Within DFT-r2SCAN, rhombohedral Ni3In2Se2 (R-3m) (ε_biax = -1.5% in the (11-20) plane) is found to have a calculated band gap of 0.00 eV.
tetragonal Mg2TiCu (I4/mmm) (at the lattice parameters of Mg2ZrCu) was studied in DFT-r2SCAN, where its electrical resistivity at 300 K equals 50.1 μΩ-cm.
rhombohedral Mn3Mg2STe4 (R3m) was studied in SevenNet-l3i5 (machine-learned potential) (remark: not the ground state), where its lowest optical phonon frequency at Γ (imaginary shown as negative) equals 25.60 cm-1.
Within PET-OMat-S (machine-learned potential), LaNiAs (P63/mmc) is found to have a formation energy per atom of -1.08 eV/atom.
Within DFT-PBEsol, orthorhombic LaCu2Si2 (Fmmm) is found to have an isotropic aggregate V_S of 3.413 km/s and a Debye temperature (elastic) of 441.6 K. As measured, LaCu2Si2 (I4/mmm) has a Debye temperature of 410 K (polycrystal, calorimetric, low-temperature specific heat by thermal relaxation).
tetragonal YCo2P2 (I4/mmm) (ε_biax = -1.6% in the (100) plane) was studied in DFT-r2SCAN, where its electronic DOS in a window of about ±0.2 eV centered on the Fermi energy equals 0.312 states/eV per atom, its spin polarisation near the Fermi level equals 4.13 %, its largest local magnetic moment (spin contribution) equals 0.841 Bohr magnetons, its strain energy E_s equals 7.681 meV per atom and its direction-averaged in-plane stress σ_ip (positive for tension) equals -5.773 GPa.
tetragonal IrNi2InB (P4/mmm) was studied in PET-OMat-S (machine-learned potential), where its volume equals 12.9 Å^3/atom.
zinc-blende beryllium telluride was studied in DD-RSH-CAM, where its calculated lowest direct bandgap equals 4.656 eV. In the lab, it shows a smallest direct gap of 4.1 eV (zinc blende, 300 K, optical reflection).
Sr2PdAg (R3m) was studied in DFT-HSE06, where its elastic constant C13 equals 8.78 GPa, its elastic constant C33 equals 24.33 GPa, its elastic constant C44 equals 6.05 GPa, its Poisson's ratio from the Hill-averaged bulk and shear moduli equals 0.339, its longitudinal sound velocity v_l (polycrystalline) equals 2.729 km/s and its isotropic aggregate V_S equals 1.346 km/s.
tetragonal MgHg4Se2Te3 (I-4m2) was studied in HISS, where its calculated lowest direct bandgap equals 0.721 eV and its directionally averaged hole effective mass (harmonic mean) equals 0.155 m0.
monoclinic Pb6S3SeTe2 (C2/m) (shear strain of +3.6% between the [010] and [100] directions) was studied in DFT-PBEsol, where its strain energy E_s equals 6.262 meV per atom and its tangential stress equals 1.952 GPa.
orthorhombic MgHfAg4 (Cmmm) (P = 6 GPa) was studied in HSE03, where its electronic DOS in a window of about ±0.2 eV centered on the Fermi energy equals 0.334 states/eV per atom.
Within DFT-r2SCAN, trigonal TaCrC (P3m1) (ε_biax = -0.75% in the (11-20) plane) (remark: without LO-TO splitting) is found to have a highest phonon wavenumber at q = 0 (without LO–TO splitting) of 675 cm-1.
hexagonal indium(III) arsenide (P6_3/mmc) was studied in rSCAN, where its volume equals 23.3 Å^3/atom. When InAs (F-43m) is measured, the volume is 27.79 Å³/atom (diffraction).
trigonal Cu3CdZn2O6 (P3m1) was studied in DFT-r2SCAN, where its magnetic moment per atom equals 0.24 μ_B/atom.
hexagonal Pd2Cu3In (P-62m) was studied in DFT-r2SCAN, where its electronic DOS in a window of about ±0.2 eV centered on the Fermi energy equals 0.350 states/eV per atom, its free-carrier plasma energy averaged over all directions equals 7.248 eV, its intraband plasma frequency ω_p (E ∥ ab) equals 7.142 eV, its intraband plasma frequency ω_p (E ∥ c) equals 7.456 eV, its ρ × λ (directional average) equals 8.704 10⁻¹⁶ Ω m² and its product of resistivity and electron mean free path in the ab plane equals 9.027 10⁻¹⁶ Ω m².
Within MACE-MPA-0+D3(BJ) (machine-learned potential), monoclinic ScHOSe (P2_1/m) (remark: without LO-TO splitting) is found to have a highest phonon wavenumber at q = 0 (without LO–TO splitting) of 3274 cm-1.
Within SevenNet-l3i5+D3(BJ) (machine-learned potential), rhombohedral In6NP4As (R3) is found to have a bulk modulus K of 59 GPa.
Within RS-DDH, tetragonal ordered Ge0.5Si0.5C (P-4m2) is found to have a calculated band gap of 2.32 eV.
trigonal Sn3Se4Te2 (P3m1) (P = 2 GPa) was studied in r²SCAN+D3(BJ), where its lattice parameter a equals 3.886 Å, its c lattice constant equals 18.33 Å, its mass density equals 6.420 g/cm^3, its mean nearest-neighbour distance equals 2.761 Å, its shortest center-to-vertex distance in the Sn coordination polyhedron equals 2.720 Å and its maximum distance from Sn to its first-shell neighbors equals 2.884 Å.
trigonal GaAl3PAs3 (P3m1) was studied in DFT-PBEsol (remark: doubtful), where its orientationally averaged electronic relative permittivity ε_r,∞ equals 9.996 and its directionally averaged long-wavelength refractive index equals 3.162.
tetragonal ordered Sn0.875Ge0.125 (I-42m) was studied in DFT-PBEsol, where its volume equals 25.9 Å^3/atom.
hexagonal lithium zinc antimonide was studied in DFT-PBEsol, where its lowest optical phonon frequency at Γ (imaginary shown as negative) equals 61.46 cm-1, its average lattice thermal conductivity at 300 K equals 2.463 W/mK, its basal-plane (⊥ c) lattice thermal conductivity at T = 300 K equals 2.189 W/mK, its lattice thermal conductivity in the c direction at 300 K equals 3.012 W/mK and its κ_l,avg (300 K, no isotope scattering) equals 2.479 W/mK.
cubic potassium hexahydridosilicate (Fm-3m) was studied in DFT-HSE06 (remark: without LO-TO splitting), where its highest phonon wavenumber at q = 0 (without LO–TO splitting) equals 1826 cm-1. In experiments on it, the highest zone-centre phonon is 1739 cm⁻¹ (powder, Raman).
Within DFT-HSE06, tetragonal ordered Cd0.25Zn0.75O (P-4m2) is found to have a calculated lowest direct bandgap of 1.810 eV. In the lab, Cd0.25Zn0.75O (alloy, P63mc) shows a band gap of 2.46 eV (film, near-band-edge luminescence).
Within PBEsol+U, chalcopyrite zinc tin diarsenide ([001] axis strained uniaxially by -1.6%) is found to have a strain energy E_s of 1.181 meV per atom and an applied uniaxial stress (σ > 0 for tension) of -0.935 GPa.
Within PBEsol0+SOC, CsRbCd2P2 (P4mm) (+0.8% biaxial strain in the (001) plane) (remark: without LO-TO splitting) is found to have a highest phonon wavenumber at q = 0 (without LO–TO splitting) of 255 cm-1.
rhombohedral ZrW2N3 (R32) was studied in DFT-PBEsol, where its electronic DOS in a window of about ±0.4 eV centered on the Fermi energy equals 0.349 states/eV per atom, its Hill shear modulus equals 200.1 GPa, its Hill-averaged Young's modulus equals 504.8 GPa, its elastic constant C11 equals 618.4 GPa, its elastic constant C12 equals 195.3 GPa and its elastic constant C13 equals 201.4 GPa.
hexagonal HfAg5 (P-62m) was studied in DFT (LDA), where its formation energy per atom equals -0.03 eV/atom.
Within DFT-PBEsol, orthorhombic K2Mg3SnP4 (C222) is found to have a calculated band gap of 0.98 eV.
Within DFT-r2SCAN, tetragonal V5RhGa2 (P-4m2) is found to have a volume of 13.3 Å^3/atom.
Within PET-OMat-S (machine-learned potential), rhombohedral In4GaPAs4 (R3m) is found to have a lowest optical phonon frequency at Γ (imaginary shown as negative) of 33.39 cm-1.